Simulation summary

Q: What does HSE06@PBE give for CsHgAs3O6 (R3, No. 146) (+2% biaxial strain in the (0001) plane, other dimensions held)?
A: The calculated lowest direct bandgap is 2.876 eV.

Task: estimate the LDA result for MgGeN2 (P3m1, No. 156) (-2.25% biaxial strain in the (0001) plane, other dimensions held).
Answer: calculated lowest direct bandgap 0.655 eV
In experiments on MgGeN2 (Pna21), the band gap is 4.28 eV (film, optical transmittance).

Task: estimate the HSE06 result for MgHfO3 (R3c).
Answer: calculated lowest direct bandgap 6.858 eV

Q: What does HSE06@PBE give for GeC7 (P-43m, No. 215)?
A: The calculated lowest direct bandgap is 3.575 eV.

Task: estimate the LDA result for ordered Cd0.5Zn0.5Te (R3m, No. 160) (-1% biaxial strain in the (0001) plane).
Answer: calculated lowest direct bandgap 0.777 eV

Task: estimate the GW (G₀W₀@LDA) result for β-CuCl (+0.5% biaxial strain in the (0001) plane).
Answer: calculated lowest direct bandgap 1.554 eV
In the lab, unstrained CuCl (F-43m) shows a band gap of 3.31 eV.

Q: What does PBE+D3 give for K2Ag2SeTe (P4mm, No. 99)?
A: The calculated lowest direct bandgap is 0.716 eV.

Task: estimate the HSE06@PBE result for K3InF6 (Fm-3m).
Answer: calculated lowest direct bandgap 7.644 eV

Task: estimate the B3LYP result for CuHFCl (R3m, No. 160) (+2% biaxial strain in the (0001) plane).
Answer: calculated lowest direct bandgap 3.120 eV

Task: estimate the PBE0@PBE result for BaCaSn2O6 (P4/mmm, No. 123).
Answer: calculated lowest direct bandgap 3.919 eV

Q: What does LDA give for Zn5Se2Te3 (I-4m2) (-1.5% uniaxial strain along [001])?
A: The calculated lowest direct bandgap is 1.096 eV.

Q: What does HSE06@PBE give for YGaN2 (P-4m2, No. 115)?
A: The calculated lowest direct bandgap is 2.791 eV.